First-principles data

crystal; symmetry; case; functional; remark; result; measured
Ta2WMo2; Fmmm; (010) surface, 6.8 Å film; DFT-PBEsol; -; E_surf 3.09 J m⁻²; -
KTiPBr(11-20) surface; No. 160; 7.5 Å film; DFT (LDA); doubtful: the gap is so narrow that the bands may be crossed or inverted; calculated energy band gap 0.06 eV; -
Ni7Pt; No. 225; -; revTPSS; -; "DOS within ~0.4 eV of EF 1.350 states/eV per atom; spin polarisation in the vicinity of the Fermi level -63.40 %; largest single-site spin moment (m_max) 0.775 μ_B"; -
SnHfO4(100) surface; No. 65; 13.5 Å film; DFT (r2SCAN); -; E_vac − E_CBM 5.76 eV; -
BN; No. 187; -; rev-vdW-DF2; -; "a-axis length 2.511 angstrom; c 6.480 angstrom"; a = 2.504, c = 6.661 Å (α, hexagonal)
Au; -; (111) film, about 12 Å thick, with Fe for the outermost Au; DFT-PBE; -; "DOS within ~0.2 eV of EF 1.019 states/eV per atom; spin polarisation in the vicinity of the Fermi level -68.54 %; largest single-site spin moment (m_max) 3.026 μ_B"; -
Ge3Si3N8; No. 5; neutral Va_Ge center (site 2 of 2), 28-atom cell; hybrid DFT (HSE06); -; "calculated max. energy gap near EF 2.101 eV; calculated E_gap (HOMO-LUMO) 1.268 eV; net spin magnetic moment per cell 4 μ_B; largest single-site spin moment (m_max) 0.548 μ_B"; -
TiSnS4(110) surface; No. 74; 10.0 Å film; DFT-PBEsol; -; E_vac − E_CBM 5.37 eV; -
C54 TiGe2; Fddd; -; DFT-PBE; -; cell volume per atom 16.3 Å^3/atom; volume 15.97 Å³/atom (diffraction)
B2 TiRu(110) surface; No. 221; 8.7 Å film; DFT-PBE; -; E_surf 2.52 J m⁻²; -
GaAlO3(11-20) surface; No. 161; 4.9 Å film; HSE06@PBE; -; calculated energy band gap 3.52 eV; GaAlO3 (alloy, R-3c): band gap 6.45 eV (film, XPS energy-loss onset)
rock-salt SrO(110) surface; -; 3.6 Å film; DFT-PBE; -; calculated direct band gap 1.925 eV; bulk SrO (NaCl type, Fm-3m): smallest direct gap 5.79 eV (single crystal, 2 K, direct gap at X point)